First-principles data

DFT (PBE) predicts that rock-salt LiCl has a polycrystalline shear modulus in the Voigt-Reuss-Hill approximation of 20.54 GPa, a VRH Young's modulus of 50.76 GPa, a second-order elastic constant C11 of 52.43 GPa, a second-order elastic constant C12 of 21.76 GPa and a second-order elastic constant C44 of 24.98 GPa. As measured, LiCl (Fm-3m) has a shear modulus of 19.3 GPa, a Young's modulus of 47.97 GPa (NaCl structure, polycrystal, 298 K, Voigt-Reuss-Hill average of single-crystal constants, from single-crystal elastic constants), a C11 of 49.27 GPa (B1, single crystal, 298 K, adiabatic), a C12 of 23.1 GPa (single crystal, 300 K) and a C44 of 24.9 GPa (300 K).
PET-OMAD-S (machine-learned potential) predicts that CsCl-type InRh has a polycrystalline shear modulus in the Voigt-Reuss-Hill approximation of 31.84 GPa, a VRH Young's modulus of 89.49 GPa, a second-order elastic constant C11 of 165.1 GPa, a second-order elastic constant C12 of 153.6 GPa, a second-order elastic constant C44 of 80.61 GPa and a Poisson's ratio from the Hill-averaged bulk and shear moduli of 0.405.
PET-OMAD-S (machine-learned potential) predicts that Al3Ru2Ni (P-3m1, No. 164) has a polycrystalline shear modulus in the Voigt-Reuss-Hill approximation of 110.5 GPa, a VRH Young's modulus of 278.1 GPa, a highest phonon frequency at q = 0 for the cell used in the calculation of 354.2 cm^-1, an energy relative to the composition-weighted average of RuAl and NiAl in their Pm-3m forms of -63.08 meV atom⁻¹, a Poisson's ratio from the Hill-averaged bulk and shear moduli of 0.259 and a longitudinal acoustic velocity (polycrystalline average) of 6.728 km s⁻¹.
PET-OMAD-S (machine-learned potential) gives B1 BaO (P = 3 GPa) a polycrystalline shear modulus in the Voigt-Reuss-Hill approximation of 40.15 GPa, a VRH Young's modulus of 103.7 GPa, a second-order elastic constant C11 of 157.5 GPa, a second-order elastic constant C12 of 45.17 GPa, a second-order elastic constant C44 of 31.99 GPa and a Poisson's ratio from the Hill-averaged bulk and shear moduli of 0.291. In experiments on BaO (Fm-3m) at ambient pressure, the C11 is 125.7 GPa (single crystal, 293 K, ultrasonic) and the C44 is 33.7 GPa (experimental value quoted from Madelung's handbook). In experiments on BaO (rock salt, Fm-3m) at ambient pressure, the shear modulus is 35.55 GPa (single crystal, 298 K, Hill average from single-crystal constants, ultrasonic pulse), the C12 is 50.03 GPa (298 K) and the Poisson's ratio is 0.287 (296 K, adiabatic, Hill average of single-crystal constants, ultrasonic pulse).
PET-OMAD-S (machine-learned potential) gives half-Heusler NiTiSi a polycrystalline shear modulus in the Voigt-Reuss-Hill approximation of 96.23 GPa, a VRH Young's modulus of 239.0 GPa, a second-order elastic constant C11 of 277.6 GPa, a second-order elastic constant C12 of 92.55 GPa, a second-order elastic constant C44 of 98.81 GPa and a Poisson's ratio from the Hill-averaged bulk and shear moduli of 0.242.
PET-OMAD-S (machine-learned potential) gives rock-salt SrS a polycrystalline shear modulus in the Voigt-Reuss-Hill approximation of 32.16 GPa, a VRH Young's modulus of 79.83 GPa, a second-order elastic constant C11 of 117.0 GPa, a second-order elastic constant C12 of 18.60 GPa, a second-order elastic constant C44 of 24.03 GPa and a Poisson's ratio from the Hill-averaged bulk and shear moduli of 0.241.
SevenNet-0 (machine-learned potential) predicts that HfTiCO (P4/mmm, No. 123) has a polycrystalline shear modulus in the Voigt-Reuss-Hill approximation of 95.08 GPa, a VRH Young's modulus of 251.7 GPa, a second-order elastic constant C11 of 354.8 GPa, a second-order elastic constant C12 of 234.1 GPa, a second-order elastic constant C13 of 123.9 GPa and a second-order elastic constant C33 of 468.7 GPa.
PET-OMAD-S (machine-learned potential) predicts that Mg4SnSi (P4/mmm) has a polycrystalline shear modulus in the Voigt-Reuss-Hill approximation of 29.10 GPa, a VRH Young's modulus of 72.18 GPa, a highest phonon frequency at q = 0 for the cell used in the calculation of 293.4 cm^-1, an energy relative to the composition-weighted average of Mg2Si and Mg2Sn in their Fm-3m forms of 16.49 meV atom⁻¹, a Poisson's ratio from the Hill-averaged bulk and shear moduli of 0.240 and a longitudinal acoustic velocity (polycrystalline average) of 5.411 km s⁻¹.
PET-OMAD-S (machine-learned potential) predicts that D022 TaAl3 (I4/mmm) has a polycrystalline shear modulus in the Voigt-Reuss-Hill approximation of 82.75 GPa, a VRH Young's modulus of 202.6 GPa, a second-order elastic constant C11 of 209.3 GPa, a second-order elastic constant C12 of 114.3 GPa, a second-order elastic constant C13 of 46.52 GPa and a second-order elastic constant C33 of 269.3 GPa.
PET-OMAD-S (machine-learned potential) gives ZnMg3Li4As4 (P-43m, No. 215) a polycrystalline shear modulus in the Voigt-Reuss-Hill approximation of 34.68 GPa, a VRH Young's modulus of 83.25 GPa, a highest phonon frequency at q = 0 for the cell used in the calculation of 391.8 cm^-1, an energy relative to the composition-weighted average of LiZnAs and LiMgAs in their F-43m forms of 11.08 meV atom⁻¹, a Poisson's ratio from the Hill-averaged bulk and shear moduli of 0.200 and a longitudinal acoustic velocity (polycrystalline average) of 5.195 km s⁻¹.
PET-OMat-S (machine-learned potential) predicts that MoNbN (P3m1, No. 156) has a polycrystalline shear modulus in the Voigt-Reuss-Hill approximation of 79.86 GPa, a VRH Young's modulus of 214.1 GPa, a second-order elastic constant C11 of 350.2 GPa, a second-order elastic constant C12 of 124.6 GPa, a second-order elastic constant C13 of 170.7 GPa and a second-order elastic constant C33 of 394.4 GPa.
DFT (PBEsol) gives TiRuIrAl (F-43m) a polycrystalline shear modulus in the Voigt-Reuss-Hill approximation of 142.8 GPa, a VRH Young's modulus of 359.3 GPa, a second-order elastic constant C11 of 444.1 GPa, a second-order elastic constant C12 of 148.9 GPa, a second-order elastic constant C44 of 139.7 GPa and a Poisson's ratio from the Hill-averaged bulk and shear moduli of 0.258.
DFT (PBEsol) predicts that dolomite-type MgCdC2O6 (R-3, No. 148) has a polycrystalline shear modulus in the Voigt-Reuss-Hill approximation of 49.35 GPa, a VRH Young's modulus of 128.7 GPa, a second-order elastic constant C11 of 225.9 GPa, a second-order elastic constant C12 of 88.89 GPa and a second-order elastic constant C13 of 71.68 GPa.
PET-OMAD-S (machine-learned potential) gives In2AgCuTe4 (I-4, No. 82) a polycrystalline shear modulus in the Voigt-Reuss-Hill approximation of 15.83 GPa, a VRH Young's modulus of 42.56 GPa, a highest phonon frequency at q = 0 for the cell used in the calculation of 172.2 cm^-1, an energy relative to the composition-weighted average of CuInTe2 and AgInTe2 in their I-42d forms of 2.593 meV atom⁻¹, a Poisson's ratio from the Hill-averaged bulk and shear moduli of 0.345 and a longitudinal acoustic velocity (polycrystalline average) of 3.329 km s⁻¹.
DFT (PBEsol) predicts that Al2BP3 (Imm2, No. 44) has a polycrystalline shear modulus in the Voigt-Reuss-Hill approximation of 62.15 GPa, a VRH Young's modulus of 155.5 GPa, a highest phonon frequency at q = 0 for the cell used in the calculation of 680.4 cm^-1, an energy relative to the composition-weighted average of BP and AlP in their F-43m forms of 157.8 meV atom⁻¹, a Poisson's ratio from the Hill-averaged bulk and shear moduli of 0.251 and a HV (empirical estimate) of 9.385 GPa.
PET-OMat-S (machine-learned potential) gives TiZr2NbN4 (P4/mmm, No. 123) a polycrystalline shear modulus in the Voigt-Reuss-Hill approximation of 126.8 GPa, a VRH Young's modulus of 326.4 GPa, a second-order elastic constant C11 of 513.8 GPa, a second-order elastic constant C12 of 129.8 GPa, a second-order elastic constant C13 of 125.1 GPa and a second-order elastic constant C33 of 515.0 GPa.